Calculated properties

[DFT (LDA)] orthorhombic tin(II) oxide (SnO) (Pmn21, #31), two-dimensional (2D) nanosheet, 1 ML: electron affinity = 3.15 eV; vs measured: SnO (P4/nmm): electron affinity 3.8 eV (printed film about 4 nm thick, UPS)
[DFT (LDA)] monoclinic Ge6Si3C (Cm, #8): energy of formation = 0.21 eV/atom
[MS2] CsAuBr3 perovskite (I4/mmm): calculated widest gap near the Fermi level = 1.124 eV, calculated gap between filled and empty levels = 0.723 eV; vs measured: band gap 1.6 eV (optical measurement)
[PET-OMAD-S (machine-learned potential)] WMo2Si6 (C222), (001) surface, 13.2 Å film: surface energy = 1.83 J/m2
[SevenNet-l3i5+D3(BJ) (machine-learned potential)] trigonal SnZrS4 (P-3m1, #164), neutral sulfur-on-tin antisite, 24-atom cell, chemical potentials of the pure elements: defect formation energy = 3.51 eV
[optB86b-vdW] trigonal TiHfSe2Te2 (P3m1, #156), phosphorus dopant on a tellurium site (next to 3 Ti), substitution level 1/8: density of states within about 0.4 eV of the Fermi level = 0.328 states/eV per atom
[vdW-DF-C09] Mn2PdNi (P4/mmm): density of states within about 0.2 eV of the Fermi level = 0.608 states/eV per atom, mean Fermi velocity = 4.266 10⁵ m/s, spin polarisation near the Fermi level = -47.32 %, largest spin moment on one atom = 3.611 μB
[DFT-r2SCAN] caesium silver indium chloride double perovskite: calculated band gap = 1.57 eV